Simulation summary

| Crystal | Symmetry | Case | Functional | Result | experiment |
|---|---|---|---|---|---|
| WP | I4<sub>1</sub>md, no. 109 | - | r2SCAN | average volume per atom 14.5 Å³/atom | WP (Pnma): volume 14.39 Å³/atom (diffraction) |
| ZnMoN<sub>2</sub> | P6<sub>3</sub>mc, no. 186 | no spin | r2SCAN | average volume per atom 10.4 Å³/atom | - |
| Mg<sub>2</sub>ZnSe<sub>2</sub>S | Cmc2<sub>1</sub>, no. 36 | - | r2SCAN | maximum directional lattice thermal conductivity at 300 K from the Boltzmann transport equation with r2SCAN 11.17 W/(m·K) | - |
| Sr<sub>9</sub>HO<sub>8</sub> | I4/mmm, no. 139 | spin-orbit: if heavy | phonons alone in r²SCAN, at 300 K | electron-phonon resistivity ρ<sub>e</sub>-ph at T = 300 K 63.57 micro-ohm cm; electron mean free path λ at 300 K (r2SCAN, with any SOC correction) 7.8 nm | - |
| Mg<sub>6</sub>Ge<sub>2</sub>C<sub>3</sub> | C2/m, no. 12 | - | HSE06 | average volume per atom 18.5 Å³/atom | - |
| CS2 | Cmce | - | HSE06+D3 | maximum phonon frequency ω<sub>max</sub> at Γ (HSE06, no NAC) 1592 cm^-1; HSE06-calculated ratio of the strongest infrared line's strength to the summed strength of all lines 75 %; IR intensity of the strongest mode (HSE06) 1132 km/mol per formula unit; ΣI_IR/V (all modes, HSE06) 19.64 km/mol per Å³; strongest IR-active phonon frequency from the HSE06 hybrid functional 1535 cm^-1 | highest zone-centre phonon 1530 cm⁻¹ (ATR infrared) |
| CdGaAlSiAs<sub>4</sub> | I-4, no. 82 | - | r²SCANh | average volume per atom 23.2 Å³/atom | - |
| HfNbBi2 | P4mm | - | r2SCAN | 300 K resistivity of 8-nm-wide square nanowires calculated with the r²SCAN functional 26.8 micro-ohm cm | - |